Formula, Symmetry, measured, Theory, Remark, Result
Li2VO2(PO4), Pna21, -, r²SCAN+U, -, calculated least direct gap 3.63 eV
LiKB2O4, #4, -, HSE06, -, calculated least direct gap 5.61 eV; density 2.08 g/cm³; energy above competing phases 91 meV/atom
Na2CrS2, Ibam, -, r2SCAN, -, calculated least direct gap 0.80 eV
SrCa2P2, P-3m1, -, HSEsol, -, calculated least direct gap 2.67 eV; density 2.74 g/cm³; energy above competing phases -34 meV/atom
NbKI3Br3, #160, -, HSE06, -, calculated least direct gap 1.27 eV
4H-cadmium(II) iodide, #186, "smallest direct gap = 3.8 eV (at an unstated temperature, by optical reflectivity, on a single crystal), density = 5.67 g/cm³", HSE06+D3, -, calculated least direct gap 3.27 eV; density 5.93 g/cm³
Al3TlSe5, #160, -, HSEsol, -, calculated least direct gap 2.49 eV; density 4.88 g/cm³; energy above competing phases 104 meV/atom
CrVS3, R-3, -, r²SCAN+rVV10, -, calculated least direct gap 0.54 eV
K2Ni2Se3O9, #160, -, r²SCAN+U, -, calculated least direct gap 3.93 eV
ZnHgMg2Po4, #121, -, HSE06, -, calculated least direct gap 0.61 eV
double perovskite BiNdSr2O6, -, -, r2SCAN, 4f levels left out, calculated least direct gap 2.81 eV
Li2IBr, #166, -, HSE06, -, calculated least direct gap 4.67 eV
Ba2LuTaO6 (barium lutetium tantalate), #225, -, HSE06, -, calculated least direct gap 5.07 eV; calculated band gap with spin-orbit coupling 4.99 eV; density 8.19 g/cm³; energy above competing phases -75 meV/atom
FeLaO4, #141, -, PBE, -, calculated least direct gap 0.53 eV
Bi2Au3NaRb2, #11, -, HSE06, -, calculated least direct gap 1.00 eV
VO2 (vanadium(IV) oxide), #14, density = 4.65 g/cm³, r²SCANh, -, calculated least direct gap 1.42 eV; density 4.20 g/cm³